{"formula": "SnSi3O8", "sg": "R3m", "xc": "rigid-ion Morse (force field)", "volume [Å³/atom]": 19.6}
{"formula": "alpha-palladium chloride", "case": "in the CrCl2 lattice", "xc": "optB88-vdW", "theoretical band gap [eV]": 0.00}
{"formula": "Ti3C2Al", "sg": "P63/mmc", "xc": "PBE", "remark": "doubtful: it includes the strain energy of another functional's geometry", "energy of formation [eV/atom]": -0.81}
{"formula": "rhombohedral BaB2ZrO6", "sg": "R-3", "case": "-2% isotropic strain within the (0001) plane", "xc": "PET-OMAD-S+D3(BJ) (machine-learned potential)", "energy relative to the unstrained cell [meV/atom]": 6.013, "mean in-plane stress, positive in tension [GPa]": -3.622}
{"formula": "trigonal Hg6SeTe5", "sg": "P-3m1", "xc": "PBE", "energy of formation [eV/atom]": -0.17}
{"formula": "rhombohedral thulium iron carbide TmFe12C6", "sg": "R-3m", "xc": "PBE", "volume [Å³/atom]": 9.4}
{"formula": "CuPt-ordered Ga0.5Al0.5As", "sg": "R3m", "case": "-3% axial strain in the [0001] direction", "xc": "HSE06@PBE", "theoretical smallest direct gap [eV]": 1.267}
{"formula": "orthorhombic zinc silicon nitride", "xc": "PBEsol", "volume [Å³/atom]": 10.3}
{"formula": "tetragonal intermetallic EuCr4Al8", "sg": "I4/mmm", "xc": "PBE+U", "largest spin moment on one atom [μB]": 6.670}
{"formula": "trigonal ordered Hf0.5Ti0.5S2", "sg": "P-3m1", "case": "-1.2% axial strain in the [0001] direction", "xc": "optB88-vdW", "remark": "without LO-TO splitting", "top optical phonon [cm-1]": 349}
{"formula": "rhombohedral ordered In0.6Al0.4P0.2Sb0.8", "sg": "R3m", "xc": "MACE-MPA-0 (machine-learned potential)", "volume [Å³/atom]": 31.4}
{"formula": "rhombohedral lutetium titanium oxide Lu4Ti3O12", "sg": "R-3", "case": "-1% isotropic strain within the (0001) plane", "xc": "SevenNet-0+D3(BJ) (machine-learned potential)", "volume [Å³/atom]": 10.9}
{"formula": "rhombohedral potassium niobium oxide", "case": "+0.8% isotropic strain within the (0001) plane", "xc": "PET-OMAD-S (machine-learned potential)", "lowest optical phonon at the zone centre (negative if imaginary) [cm⁻¹]": 167.4}
{"formula": "tetragonal Ge2CO2", "sg": "I-4m2", "case": "-3% isotropic strain within the (001) plane", "xc": "LDA", "volume [Å³/atom]": 11.2}
{"formula": "orthorhombic ordered Si0.5Ge0.5", "sg": "Pmma", "observed": "Si0.5Ge0.5 (alloy, amorphous): optical gap = 1.45 eV (film, hydrogenated a-Si,Ge:H, about 50 at.% Ge, glow discharge, Tauc plot)", "xc": "GW (G0W0 from PBEsol)", "theoretical band gap [eV]": 0.74}
{"formula": "cubic SnTe2O6", "sg": "Pa-3", "xc": "r2SCAN", "density [g/cm³]": 5.072, "mean distance to the nearest neighbour [Å]": 1.893, "lattice constant a [Å]": 8.506, "mean distance from the Te site to its 3 nearest neighbours [Å]": 1.873}
{"formula": "rutile titania", "sg": "P4_2/mnm", "observed": "shear modulus = 111 GPa (rutile), Young's modulus = 283 GPa (rutile, ceramic), C11 = 267.4 GPa (rutile, single crystal), C12 = 176 GPa (rutile, single crystal, 293 K), C13 = 149.57 GPa (rutile, single crystal, 298 K), C33 = 483.95 GPa (rutile, single crystal, 298 K)", "xc": "rigid-ion Morse (force field)", "shear modulus (Hill average) [GPa]": 131.6, "Young's modulus (Hill average) [GPa]": 330.9, "elastic constant C11 [GPa]": 348.0, "elastic constant C12 [GPa]": 160.3, "elastic constant C13 [GPa]": 144.8, "elastic constant C33 [GPa]": 456.6}
{"formula": "tetragonal barium zirconium tin oxide Ba2ZrSnO6", "sg": "P4/mmm", "xc": "WC", "volume [Å³/atom]": 14.5}
{"formula": "cubic Laves phase Be2Ti", "case": "P = 9 GPa", "xc": "RPBE", "volume [Å³/atom]": 10.6}
{"formula": "cubic gold", "sg": "Im-3m", "observed": "Au (Fm-3m): volume = 16.88 Å³/atom (293 K, diffraction)", "xc": "r2SCAN", "volume [Å³/atom]": 17.7}
{"formula": "rhombohedral BFO", "sg": "R3c", "observed": "volume = 12.36 Å³/atom (296 K, diffraction)", "xc": "PET-OMat-S (machine-learned potential)", "remark": "not the ground state", "volume [Å³/atom]": 12.9}
{"formula": "Cd5S4Se", "sg": "Cm", "case": "+1% biaxial strain in the (010) plane", "xc": "PET-OMAD-S (machine-learned potential)", "energy relative to the unstrained cell [meV/atom]": 1.369, "mean in-plane stress, positive in tension [GPa]": 0.852}
{"formula": "orthorhombic tantalum niobium phosphide TaNb2P3", "sg": "Imm2", "xc": "PBEsol", "lattice constant a [Å]": 3.314, "lattice constant b [Å]": 3.315, "lattice constant c [Å]": 33.90, "density [g/cm³]": 8.198, "mean distance to the nearest neighbour [Å]": 2.516, "shortest distance from P to its first shell of neighbours [Å]": 2.513}
{"formula": "cubic cesium indium molybdenum sulfide CsInMoS4", "sg": "F-43m", "case": "in the CsLiMoS4 lattice", "xc": "r2SCAN", "mean distance to the nearest neighbour [Å]": 2.501, "mean distance from the In site to its 4 nearest neighbours [Å]": 2.345}